{"compound": "rhodium platinum oxide (RhPt3O8)", "space_group": "P2/m", "method": "GGA-PBEsol", "highest spin magnetic moment among all atomic sites [μB]": 0.308}
{"compound": "VBGe2", "space_group": "P3m1", "method": "DFT-LDA", "E_f [eV per atom]": 0.32}
{"compound": "potassium titanium vanadium oxide (K2Ti3VO9)", "space_group": "C2/m", "method": "PBE+U", "highest spin magnetic moment among all atomic sites [μB]": 1.030}
{"compound": "arsenic(III) telluride (As2Te3)", "system": "two-dimensional (2D) nanosheet, uniaxial strain of +1.5% parallel to the shortest primitive vector", "method": "GGA-PBEsol", "remark": "without LO-TO splitting", "highest Γ-point phonon frequency [1/cm]": 208}
{"compound": "Ni3Au3Sn2 intermetallic", "space_group": "Pm", "method": "PET-OMat-S (machine-learned potential)", "lowest zone-center optical phonon frequency (negative if imaginary) [1/cm]": 30.61}
{"compound": "InAlN2", "space_group": "P3m1", "system": "+2% biaxial strain in the (0001) plane, other dimensions held", "method": "GGA-PBE", "energy relative to the unstrained structure [meV per atom]": 10.91, "mean in-plane stress σ_∥ (positive = tensile) [GPa]": 6.398}
{"compound": "TaMoSSe3", "space_group": "P3m1", "system": "-1% biaxial strain in the (0001) plane", "method": "PBE+D3(BJ)", "volume [Å³/atom]": 19.6}
{"compound": "ScGe2SbTe5", "space_group": "P3m1", "system": "+1% equibiaxial strain in (0001)", "method": "rev-vdW-DF2", "energy relative to the unstrained structure [meV per atom]": 1.393, "mean in-plane stress σ_∥ (positive = tensile) [GPa]": 0.790}
{"compound": "platinum(IV) sulfide (PtS2)", "system": "two-dimensional (2D) nanosheet", "method": "GGA-PBE", "electron affinity χ [eV]": 4.61}
{"compound": "AgIn", "space_group": "P-6m2", "system": "+2% uniaxial strain along [11-20], other dimensions held", "method": "GGA-PBEsol", "average DOS within approximately ±0.2 eV of the Fermi level [states/eV per atom]": 0.298, "energy relative to the unstrained structure [meV per atom]": 2.227, "uniaxial stress (tension positive) [GPa]": 1.706}
{"compound": "RuCu2Co3 intermetallic", "space_group": "P3m1", "method": "MACE-MPA-0 (machine-learned potential)", "C44 [GPa]": 63.56, "Poisson's ratio (Voigt–Reuss–Hill average)": 0.314, "isotropic aggregate V_P [km/s]": 5.551, "transverse wave speed c_T in a polycrystalline solid [km/s]": 2.892, "Θ_D (elastic) [K]": 422.5}
{"compound": "hafnium titanium selenide (HfTiSe4)", "space_group": "P-4m2", "method": "r2SCAN meta-GGA", "computed minimum direct band gap [eV]": 0.294}
{"compound": "AuHgPbSb2", "space_group": "Cm", "method": "GGA-PBEsol", "E_f [eV per atom]": 0.04}
{"compound": "Mn2Co4SnSb", "space_group": "R-3m", "system": "on the lattice of Mn2Co4GeSb", "method": "LDA (VWN)", "average DOS within approximately ±0.2 eV of the Fermi level [states/eV per atom]": 0.625, "spin polarisation in the vicinity of the Fermi level [%]": -22.25, "highest spin magnetic moment among all atomic sites [μB]": 2.992}
{"compound": "Zr2CoCu intermetallic", "space_group": "Pm", "system": "uniaxially strained by -0.75% along [001]", "method": "GGA-PBEsol", "maximum first-shell Co–neighbour separation r_max [Å]": 2.746}
{"compound": "LiC", "space_group": "Immm", "system": "-2.25% biaxial strain in the (100) plane", "method": "DFT-LDA", "remark": "doubtful", "hole effective mass (harmonic mean over directions) [m_0]": 1.717}
{"compound": "CuCo2AlO4", "space_group": "C2/m", "system": "-2% biaxial strain in the (001) plane", "method": "GGA-PBE", "volume [Å³/atom]": 10.1}
{"compound": "FeBr2", "space_group": "P-3m1", "system": "on the lattice of FeCl2", "experiment": "unstrained FeBr2 (CdI2-type, P-3m1): ordered moment 4.4 μB (for Fe)", "method": "r2SCAN+rVV10", "average DOS within approximately ±0.2 eV of the Fermi level [states/eV per atom]": 0.605, "average electron speed at the Fermi level [10⁵ m/s]": 1.987, "spin polarisation in the vicinity of the Fermi level [%]": -100, "highest spin magnetic moment among all atomic sites [μB]": 3.532}
{"compound": "magnesium zinc selenide (MgZnSe2)", "space_group": "Cm", "system": "+2.4% strain along [001], no Poisson relaxation", "method": "GGA-PBEsol", "average nearest-neighbor distance ⟨d_NN⟩ [Å]": 2.493, "minimum first-shell distance around Mg [Å]": 2.555, "maximum first-shell Mg–neighbour separation r_max [Å]": 2.620}
{"compound": "potassium bismuth oxide (KBiO2)", "space_group": "R-3m", "method": "MACE-MPA-0 (machine-learned potential)", "modulus of rigidity (Hill average) [GPa]": 34.23, "polycrystalline Young's modulus (Hill) [GPa]": 87.72, "C11 [GPa]": 128.0, "C12 [GPa]": 45.40, "C13 [GPa]": 38.00, "C33 [GPa]": 106.8}
{"compound": "TaNbC2", "space_group": "P4/mmm", "method": "GGA-PBEsol", "E_f [eV per atom]": -0.65}
{"compound": "hafnium germanate (HfGeO4)", "space_group": "Cmmm", "method": "SevenNet-0 (machine-learned potential)", "lowest zone-center optical phonon frequency (negative if imaginary) [1/cm]": 133.3}
{"compound": "palladium nickel silicide (PdNiSi2)", "space_group": "P4mm", "method": "DFT-LDA", "remark": "without LO-TO splitting", "highest Γ-point phonon frequency [1/cm]": 401}
{"compound": "yttrium gallium nitride (YGaN2)", "space_group": "P3m1", "method": "GGA-PBEsol", "remark": "without LO-TO splitting", "highest Γ-point phonon frequency [1/cm]": 629}
{"compound": "strontium niobium tin oxide (Sr2NbSnO6)", "space_group": "P4/mmm", "method": "MACE-MPA-0 (machine-learned potential)", "lowest zone-center optical phonon frequency (negative if imaginary) [1/cm]": -140.7}
{"compound": "W4Ta intermetallic", "space_group": "R-3m", "method": "GGA-PBEsol", "volume [Å³/atom]": 16.0}
{"compound": "W4SeTe7", "space_group": "P3m1", "method": "DFT-LDA", "volume [Å³/atom]": 23.7}
{"compound": "FeCoPt2", "space_group": "Fm-3m", "method": "EAM (force field)", "remark": "not the ground state", "modulus of rigidity (Hill average) [GPa]": 55.56, "polycrystalline Young's modulus (Hill) [GPa]": 154.8, "C11 [GPa]": 270.3, "C12 [GPa]": 225.0, "C44 [GPa]": 99.73, "Poisson's ratio (Voigt–Reuss–Hill average)": 0.393}
{"compound": "2H-gallium(III) arsenide", "experiment": "GaAs (F-43m): formation enthalpy -71 kJ/mol (298 K)", "method": "PBE+D3(BJ)", "E_f [eV per atom]": -0.30}
{"compound": "SrPbTiSnO6", "space_group": "Pmmm", "method": "GGA-PBEsol", "volume [Å³/atom]": 12.7}
{"compound": "CsCl-type AuZn", "experiment": "a = 3.146 Å (B2 (CsCl type))", "method": "GGA-PBE", "a [Å]": 3.187, "volumetric mass density [g/cc]": 13.46, "average nearest-neighbor distance ⟨d_NN⟩ [Å]": 2.760, "minimum first-shell distance around Au [Å]": 2.760, "maximum first-shell Au–neighbour separation r_max [Å]": 2.760}
{"compound": "ZrCd3 intermetallic", "space_group": "Pm-3m", "experiment": "ZrCd3 (P4/mmm): volume 20.99 Å³/atom (diffraction)", "method": "PET-OMat-S (machine-learned potential)", "volume [Å³/atom]": 21.7}